DFT results

crystal, space group, functional, result, experiment
Hf₂FeAl₃, P4₃32, DFT (r2SCAN), density ρ 8.38 g/cm3; cohesive energy 5.21 eV per atom; total DOS at the Fermi energy 0.565 per eV per atom, -
AgAu₂AsS₄, I-42m, hybrid DFT (HSE06), calculated minimum direct band gap 0.30 eV, -
SrMg₄O₅, I4, r2SCAN+rVV10, formation energy per atom -2.83 eV per atom, -
(SCl₃)(ICl₄), P1, HSE06+D3, average volume per atom 28.7 Å3/atom, -
cubic barium disilicide, -, r2SCAN+rVV10, average volume per atom 25.2 Å3/atom, BaSi2 (P-3m1): volume = 25.20 Å³/atom (diffraction)
Ti₄Cr₂SiC₅, P6₃/mmc, DFT (r2SCAN), B0 196 GPa, -
Rh₃Sn, Pm-3m, DFT (r2SCAN), B0 223 GPa, -
Ni₂InGaO₅, Pbam, r2SCAN+U, magnetization M 0.00 Bohr magnetons per atom, -
PdZrO₃, P2₁, DFT (r2SCAN), calculated Eg 0.00 eV, -
YBiO, P4/nmm, r2SCAN+rVV10, density ρ 7.99 g/cm3; energy above the convex hull of competing phases 41 meV per atom; cohesive energy 5.70 eV per atom; total DOS at the Fermi energy 0.19 per eV per atom, -
NiCoMoS₄, I-42d, "PET-OMat, harmonic, on a structure that the potential relaxed and DFT didn't", "lowest zone-center optical phonon frequency (MLIP, imaginary shown as negative) 89 cm^-1; highest zone-centre mode wavenumber from an ML force field neglecting LO/TO splitting 515 cm^-1; lowest phonon frequency at cell-doubling wavevectors from a machine-learning potential (negative if imaginary) 51 cm^-1; frequency of the most unstable phonon mode with a machine-learned interatomic potential (negative, or 0 if all modes are stable) 0 cm^-1; upper limit of the phonon spectrum predicted by an ML potential 515 cm^-1; MLIP-predicted mean phonon wavenumber 257 cm^-1", -
Co₇Pd₂B, Cmcm, DFT (r2SCAN), shear modulus 80 GPa; Young's modulus 212 GPa, -
Sb₂TeS₂O₁₄, C2/m, diffusion Monte Carlo on cohesion (with LDA's fixed nodes), E_coh (DMC) 3.96 eV per atom, -
YMnScGaO6, P31m, DFT (r2SCAN), shear modulus 82 GPa; Young's modulus 215 GPa, -
La₂PdSiO₆, P2₁/c, r2SCAN+rVV10, density ρ 5.98 g/cm3; energy above the convex hull of competing phases 78 meV per atom; cohesive energy 6.45 eV per atom, -
Mg₄(CN₂)N₂, Pnma, hybrid DFT (HSE06), calculated Eg 3.23 eV, -